ordered HgS0.25Se0.75 (P3m1), (0001) plane strained biaxially by -2.4%
functional: DFT (r2SCAN)
strain normal to the (0001) plane: 2.209 %

HfWO5 (Pmn21)
functional: HSE06@PBE
theoretical smallest direct gap: 2.580 eV

ordered In0.5Ga0.5S, nanosheet, with the lattice vectors of InGaSe2
functional: DFT (r2SCAN)
remark: without LO-TO splitting
highest zone-center phonon frequency: 297 cm⁻¹

PbHfMoO6 (F-43m)
functional: DFT-PBE
mean electron effective mass: 0.50 electron masses

CoAuTl2Al2 (R-3m)
functional: DFT-PBEsol
density of states within about 0.2 eV of the Fermi level: 0.564 states/eV per atom

gamma-triphosphorus pentanitride (Imm2), (001) plane strained biaxially by -2.4%
functional: HSE06@PBE
theoretical smallest direct gap: 4.662 eV

NaLiLa2Hf4O12 (P1)
functional: MACE-MPA-0 (machine-learned potential)
volume: 13 Å³ per atom

ThPt2Si2 (I4/mmm), -1.2% biaxial strain in the (100) plane
functional: PET-MAD-S 1.6 (machine-learned potential)
lowest optical phonon at the zone centre (negative if imaginary): 47.98 cm⁻¹

CsAu2Cl3 (Cmcm)
functional: PET-MAD-S 1.6 (machine-learned potential)
lowest optical phonon at the zone centre (negative if imaginary): -38.19 cm⁻¹

Cd3P2 (Pn-3m)
functional: DFT-PBEsol
volume: 23 Å³ per atom
experimental value: volume 22.25 Å³/atom (diffraction)

BiSbSe3 (Cc), (100) plane strained biaxially by -1%
functional: DFT-PBE
mean electron effective mass: 0.24 electron masses

Zr2Al (I4/mcm), (001) plane strained biaxially by +0.8%
functional: EAM (force field)
volume: 21 Å³ per atom

FePtNi6 (P4/mmm)
functional: DFT-PBEsol
density of states within about 0.2 eV of the Fermi level: 1.253 states/eV per atom
spin polarisation near the Fermi level: -62.20 %
largest spin moment on one atom: 2.796 μB

Ta2WC3 (C2/m), at 5 GPa
functional: DFT-PBEsol
volume: 11 Å³ per atom

RbCl (Pm-3m), +2.4% biaxial strain in the (110) plane, other dimensions held
functional: rSCAN
energy relative to the unstrained cell: 3.752 meV/atom
mean in-plane stress, positive in tension: 1.032 GPa

La2Ni2Cu4P5 (I4/mmm)
functional: DFT-PBE
lattice constant a: 4.039 Å
lattice constant c: 24.66 Å

GeSi3O8 (Cmmm), +1.6% biaxial strain in the (001) plane, other dimensions held
functional: DFT-PBEsol
mean distance to the nearest neighbour: 1.788 Å
shortest distance from Si to its first shell of neighbours: 1.771 Å
longest distance from Si to its first shell of neighbours: 1.888 Å

KAg2AuO2 (Imm2)
functional: MACE-MPA-0 (machine-learned potential)
remark: doubtful: it relaxed to a cell whose proportions differ from the given one's by over 8%
formation energy: -0.3 eV per atom

zinc manganite (ZnMn2O4) (Imma), (001) plane strained biaxially by +0.5%
functional: DFT-PBE
volume: 11 Å³ per atom
experimental value: unstrained ZnMn2O4 (I41/amd): volume 10.80 Å³/atom (diffraction)

Pt3Ni4 (C2/m), spin polarisation off
functional: DFT-PBE
volume: 13 Å³ per atom

Al4PAs2Sb (R3m), -0.5% uniaxial strain parallel to [0001]
functional: B3LYP
theoretical smallest direct gap: 1.982 eV

cubic zirconia (Fm-3m), pressurized to 9 GPa
functional: GW (G0W0 from LDA)
theoretical smallest direct gap: 5.513 eV
experimental value: ZrO2 (monoclinic, P21/c) at ambient pressure: smallest direct gap 5.3 eV (electron energy loss spectroscopy)

HfZrTiN3 (Imm2), -1.5% biaxial strain in the (001) plane
functional: PET-MAD-S 1.6 (machine-learned potential)
volume: 11 Å³ per atom

Ca2CrReO6 (Fm-3m), with the lattice vectors of Sr2CrReO6
functional: LDA (VWN)
remark: doubtful
density of states within about 0.2 eV of the Fermi level: 0.236 states/eV per atom
spin polarisation near the Fermi level: -96.80 %
largest spin moment on one atom: 2.020 μB

YInN2 (R-3m)
functional: DFT-PBEsol
volume: 14 Å³ per atom

stannite Cu2CdSiTe4
functional: DFT-PBEsol
formation energy: -0.1 eV per atom

LiCu2 (P-3m1), on the lattice of LiAg2
functional: PBE+D3
density of states within about 0.2 eV of the Fermi level: 0.320 states/eV per atom
mean Fermi velocity: 10.63 10⁵ m/s

ordered Mg0.5Hg0.5Se (P-4m2)
functional: DFT-PBEsol
mean electron effective mass: 0.07 electron masses

HfNbTi2O8 (Pm), +3.6% [100]/[010] shear strain
functional: DFT-PBE
remark: doubtful
density of states within about 0.4 eV of the Fermi level: 0.333 states/eV per atom
spin polarisation near the Fermi level: 37.11 %

In5AlN3As3 (Cm), +2.25% strain along [010], no Poisson relaxation
functional: SevenNet-0 (machine-learned potential)
energy relative to the unstrained cell: 2.598 meV/atom
uniaxial stress, positive in tension: 1.744 GPa

WSnO4 (Pnna)
functional: DFT (r2SCAN)
volume: 14 Å³ per atom
experimental value: volume 13.65 Å³/atom (diffraction)

bismuth telluride (Bi2Te3) (R-3m), (0001) plane strained biaxially by +0.5%
functional: GFN1-xTB (tight binding)
energy relative to the unstrained cell: 0.225 meV/atom
mean in-plane stress, positive in tension: 0.216 GPa